Calculated properties

Formula & Symmetry & System & Method & Remark & Volume [Å^3/atom] & observed \\
\hline
orthorhombic Pt2Al intermetallic & Pmma, orthorhombic & (001) biaxial strain, ε = -1.5% & r2SCAN & - & 14 & - \\
alpha-USrO4 & - & - & PET-OMat-S (machine-learned potential) & - & 14 & - \\
tetragonal Li4PtO4 (lithium platinum oxide) & I4/m, tetragonal & - & r2SCAN & - & 10 & - \\
monoclinic ZrSe3 (zirconium selenide) & P21/m, monoclinic & (001) biaxial strain, ε = +3% & vdW-DF-C09 & - & 24 & unstrained ZrSe3 (P21/m): volume = 23.74 Å³/atom (diffraction) \\
C10H7F2NO3S & P-1 & - & rVV10 & - & 11 & - \\
rhombohedral NiCo3Ge3Si & R3, rhombohedral & (10-10) biaxial strain, ε = -2.4% & PBEsol & - & 11 & - \\
Sr2Zn4GeSi3 & P-4m2 & +1% biaxial strain in the (001) plane & OFR2 & - & 19 & - \\
tetragonal Sc3TaCo4 intermetallic & P4/mmm, tetragonal & (001) biaxial strain, ε = -2% & PBEsol & - & 14 & - \\
cubic VCrMnGe (vanadium chromium manganese germanide) & F-43m, cubic & under uniaxial strain of -2.4% in the [110] direction & PET-OMat-S (machine-learned potential) & - & 12 & - \\
Ag2HgGeSe4 & Pmn21 & +2% biaxial strain in the (001) plane & PBEsol & - & 26 & - \\
orthorhombic CrSn intermetallic & P212121, orthorhombic & - & MACE-MPA-0 (machine-learned potential) & doubtful & 18 & - \\
monoclinic FeNi2Te4 (iron nickel telluride) & C2/m, monoclinic & - & PBEsol & - & 19 & - \\